{"compound": "trigonal titanium indium boride Ti5In2B8", "space_group": "P-3m1", "method": "r2SCAN meta-GGA", "net magnetic moment [μB/atom]": 0.00}
{"compound": "orthorhombic barium nickel phosphide BaNi2P4", "space_group": "Fddd", "system": "(1 1 1) facet, NSP calculation", "method": "r2SCAN meta-GGA", "work function [eV]": 3.02}
{"compound": "trigonal Tm4Y3P3S6", "space_group": "P31m", "method": "r2SCAN+rVV10", "remark": "4f levels left out", "computed band gap [eV]": 0.74}
{"compound": "orthorhombic Ba3Hf2TaNbO12", "space_group": "Cmmm", "method": "HSE06 hybrid DFT", "formation energy [eV/atom]": -3.25}
{"compound": "hexagonal Hf-Ta-W compound Hf2TaW3", "space_group": "P6_3/mmc", "system": "(20-23) facet", "method": "r2SCAN meta-GGA", "surface energy [J/m2]": 3.09}
{"compound": "trigonal Zr3InC2Bi", "space_group": "P3m1", "method": "r2SCAN meta-GGA", "formation energy [eV/atom]": -0.74}
{"compound": "tetragonal Nb2SiBAs2", "space_group": "P-4m2", "method": "r2SCAN meta-GGA", "shear modulus [GPa]": 122, "Young's modulus [GPa]": 297}
{"compound": "tetragonal lithium barium aluminum nitride LiBaAl3N4", "space_group": "P4_2/m", "method": "r2SCAN meta-GGA", "density [g/cm³]": 4.30, "cohesive energy [eV/atom]": 5.01}
{"compound": "tetragonal hafnium tin oxide HfSn2O6", "space_group": "P4_2/mnm", "method": "r2SCAN meta-GGA", "computed least direct gap [eV]": 3.09}
{"compound": "orthorhombic cadmium chromium iridium sulfide Cd2Cr3IrS8", "space_group": "Pmma", "method": "HSE06 hybrid DFT", "computed band gap [eV]": 2.16}
{"compound": "orthorhombic potassium aluminum niobium oxide K2AlNbO5", "space_group": "Ima2", "system": "NSP calculation", "method": "r2SCAN meta-GGA", "density [g/cm³]": 3.73, "cohesive energy [eV/atom]": 5.61}
{"compound": "zinc-blende aluminium antimonide", "method": "HSE06 with spin-orbit coupling", "excess of the least direct gap over the band gap by HSE06 with spin-orbit coupling [eV]": 0.56, "narrowing of HSE06's band gap by spin-orbit coupling [eV]": 0.23}
{"compound": "orthorhombic ordered Mg0.75Cd0.25Te", "space_group": "Pmn2_1", "method": "HSE06+D3", "computed least direct gap [eV]": 3.05, "computed band gap with spin-orbit coupling [eV]": 2.76, "density [g/cm³]": 4.46, "energy above competing phases [meV/atom]": 54, "observed": "Mg0.75Cd0.25Te (alloy, F-43m): band gap = 2.8 eV (film)"}
{"compound": "triclinic GdCuHg10Se4S8", "space_group": "P1", "system": "(0 1 0) facet", "method": "r2SCAN+rVV10", "surface energy [J/m2]": 0.36}
{"compound": "LiMnPd14S16", "space_group": "Cm", "method": "r2SCAN meta-GGA", "largest atomic moment [μB]": 3.72, "magnetisation [T]": 0.00, "lead of parallel spins over the best other order [meV per magnetic atom]": -1}
{"compound": "cubic titanium cobalt silicide Ti8Co15Si8", "space_group": "F-43m", "method": "r2SCAN meta-GGA", "volume [Å³/atom]": 11.8}
{"compound": "Cu3TaTeSeS2", "space_group": "Cm", "method": "HSEsol", "computed band gap [eV]": 2.26}
{"compound": "orthorhombic manganese tantalum tungsten nitride Mn2TaWN4", "space_group": "Pmmn", "method": "r2SCAN meta-GGA", "volume [Å³/atom]": 10.2}
{"compound": "(H3O)NH4Ge2I6", "space_group": "R3", "method": "r2SCAN+rVV10", "net magnetic moment [μB/atom]": 0.00}
{"compound": "tetragonal Ti2CN", "space_group": "P4/nmm", "method": "r2SCAN meta-GGA", "volume [Å³/atom]": 9.8}
{"compound": "trigonal thallium aluminum tungsten oxide TlAlW2O8", "space_group": "P-3m1", "method": "r2SCAN+rVV10", "net magnetic moment [μB/atom]": 0.00}
{"compound": "trigonal platinum titanium sulfide Pt2TiS6", "space_group": "P-3m1", "method": "HSE06 hybrid DFT", "computed least direct gap [eV]": 0.96, "computed band gap with spin-orbit coupling [eV]": 0.76}
{"compound": "cubic barium gallium technetium oxide Ba4Ga3TcO12", "space_group": "Im-3m", "method": "HSE06 hybrid DFT", "computed band gap [eV]": 1.43}
{"compound": "PdSeO3", "space_group": "P21/m", "system": "interstitial H", "method": "the study of a defect in HSE06 (with r2SCAN+rVV10's lattice and size correction)", "defect's acceptor level by HSE06, above the valence-band top [eV]": 2.63, "defect's deepest level by HSE06, from the nearer band edge [eV]": 1.22, "interstitial hydrogen's donor level below the conduction-band bottom, by HSE06 [eV]": 1.73, "formation energy of interstitial H⁺ at the valence-band top, from H2 gas, by HSE06 [eV]": -0.27}
{"compound": "monoclinic Bi2ThO4S", "space_group": "P2/m", "method": "r2SCAN meta-GGA", "formation energy [eV/atom]": -2.19}
{"compound": "CaLaCu4", "space_group": "P6/mmm", "method": "r2SCAN meta-GGA", "volume [Å³/atom]": 20.1}
{"compound": "monoclinic Ca2La2NiO6(O2)", "space_group": "P2_1/c", "method": "DD-r2SCANH with spin-orbit coupling", "computed band gap [eV]": 3.28}
{"compound": "trigonal calcium lead magnesium telluride CaPbMgTe3", "space_group": "P3m1", "method": "HSE06 hybrid DFT", "computed band gap [eV]": 1.60}
{"compound": "CsC8Te", "space_group": "P-1", "system": "(001) surface", "method": "r2SCAN+rVV10", "surface energy [J/m2]": 0.11}
{"compound": "monoclinic ordered K0.25Na0.75GaTe2", "space_group": "P2_1", "method": "r2SCAN+rVV10", "volume [Å³/atom]": 32.3}
{"compound": "orthorhombic zinc aluminum vanadium oxide ZnAlVO5", "space_group": "Pnnm", "method": "r2SCAN meta-GGA", "formation energy [eV/atom]": -2.50}
{"compound": "monoclinic FeCr2S4 (iron thiochromite)", "space_group": "C2/m", "method": "r2SCAN meta-GGA", "volume [Å³/atom]": 16.9, "observed": "FeCr2S4 (Fd-3m): volume = 17.83 Å³/atom (diffraction)"}